Computed values

[r2SCAN] LaPd6Bi in P4/mmm: theoretical band gap = 0.00 eV
[r2SCAN] Fe3RhSi4 in R3 (remark: doubtful): volume = 11.5 Å³ per atom
[HSE06] AlLuO3 in R-3c: theoretical band gap = 5.17 eV
[PET-OMAD-S (machine-learned potential)] PbO in Fm-3m: longitudinal speed of sound in a polycrystal = 3.592 km/s, transverse speed of sound in a polycrystal = 1.923 km/s, elastic Debye temperature = 246.8 K
[EAM (force field)] Co3Pt4Cu in P4/mmm (remark: without LO-TO splitting): highest zone-center phonon = 245 cm⁻¹
[N12] Ta7Zn6 in R-3m: density of states within about 0.4 eV of the Fermi level = 0.522 states/eV per atom
[LDA] antiperovskite Mn4N in Pm-3m: volume = 9.7 Å³ per atom; vs experiment: volume = 11.57 Å³/atom (diffraction)
[rVV10] InBi4Se7 in P-3m1, -1% (0001) biaxial strain (remark: doubtful: the average over energy may be far from the value at the Fermi level itself, and can even change the other way): density of states within about 0.4 eV of the Fermi level = 0.241 states/eV per atom
[r2SCAN] Nb4O5 in P4_2/nmc, +2.4% (100) biaxial strain: lattice constant c = 4.926 Å, density = 6.851 g/cm³, mean distance to the nearest neighbour = 2.110 Å, shortest distance from O to its first shell of neighbours = 2.092 Å, longest distance from O to its first shell of neighbours = 2.222 Å, strain normal to the (100) plane = -2.165 %; vs experiment: unstrained Nb4O5 (P42/nmc): a = 6.651, c = 4.814 Å (diffraction)
[r2SCAN] ordered CdSnS0.5Te1.5 in P4mm: density of states within about 0.2 eV of the Fermi level = 0.244 states/eV per atom
[sX-LDA] Ba2Cu2Te2Se in C2/m: theoretical smallest direct gap = 1.844 eV
[HSE12s] RuIr6Ni in P4/mmm: theoretical band gap = 0.00 eV
[PBEsol] Nb5Cd in Cmmm: lowest optical phonon at the zone centre (negative if imaginary) = 95.62 cm⁻¹
[PBE0-1/3] GdF3 in P6_3/mmc: magnetic moment = 1.75 μB per atom; vs experiment: GdF3 (Pnma): saturation moment per atom = 1.75 μB (powder, 2 K, VSM magnetometry)
[PET-MAD-S 1.6 (machine-learned potential)] FrNa2Ag3Sb2 in R-3m: volume = 31.8 Å³ per atom
[LDA] VWMnGe in F-43m (remark: not the ground state; doubtful): formation energy = 0.04 eV per atom
[BLYP] RbBaP in F-43m: volume = 42.2 Å³ per atom
[rev-vdW-DF2] NbV2S2Se4 in P3m1, magnetic moments reversed on every other (11-20) plane: mean distance to the nearest neighbour = 2.481 Å
[LDA] ordered NiSe1.5S0.5 in C2/m, ordered C2/m structure with 29% unlike-atom pairs (remark: doubtful: it includes the strain energy of another functional's geometry): energy relative to the C2/m order with 42% unlike pairs = -1.512 meV/atom
[HSEsol] Ga2IBr in C2/m: theoretical band gap = 1.08 eV
[MACE-MPA-0 (machine-learned potential)] TiPt2Al in P4/mmm: shear modulus (Hill average) = 76.70 GPa, Young's modulus (Hill average) = 204.2 GPa, elastic constant C11 = 248.6 GPa, elastic constant C12 = 162.0 GPa, elastic constant C13 = 167.8 GPa, elastic constant C33 = 338.9 GPa
[rMS-RPBEl] Si2CP4 in Aea2 (remark: doubtful: it includes the strain energy of another functional's geometry): formation energy = 0.31 eV per atom
[LDA] delafossite CuInO2, uniaxial [1-100] strain of -1.5%, laterally clamped: lowest optical phonon at the zone centre (negative if imaginary) = 117.9 cm⁻¹
[HSE06] Fe2CoNiGe8 in Immm, +1.6% (010) biaxial strain: density of states within about 0.4 eV of the Fermi level = 0.221 states/eV per atom, spin polarisation near the Fermi level = -4.61 %, largest spin moment on one atom = 1.705 μB
[rev-vdW-DF2] ZrNbSnS6 in P-31c: volume = 22.0 Å³ per atom
[PET-OMAD-S (machine-learned potential)] ordered Zn0.2Cd0.8S0.8Se0.2 in P1, -0.5% [010] uniaxial strain: volume = 24.1 Å³ per atom
[r2SCAN] Cr3Ni in Pm-3n, +0.5% (001) biaxial strain: volume = 11.1 Å³ per atom
[r2SCAN] MnFe8Pt2Pd in Amm2, +6.75% shear strain between [001] and [010] (remark: not the ground state; doubtful: the cells may differ in a second way, such as a distortion that only some of them made, so their differences needn't come from the stated change): density of states within about 0.4 eV of the Fermi level = 0.667 states/eV per atom
[PBEsol] Ce2PdIn8 in P4/mmm, +1.5% uniaxial strain along [100]: largest spin moment on one atom = 0.517 μB, energy relative to the unstrained cell = 1.584 meV/atom, uniaxial stress, positive in tension = 1.528 GPa
[PBEsol+DMFT] Ti2GeAs3 in P-4m2: largest lasting moment of a d shell in the paramagnet = 0.073 μB, largest instantaneous moment of a d shell = 1.601 μB, mass enhancement of the quasiparticles = 1.087
[r2SCAN] MgIr2Sn2 in P4/nmm (remark: doubtful): density = 10.50 g/cm³, mean distance to the nearest neighbour = 2.709 Å, lattice constant a = 4.246 Å
[HSE06] Pb3Si3N8 in P-6: theoretical band gap = 1.31 eV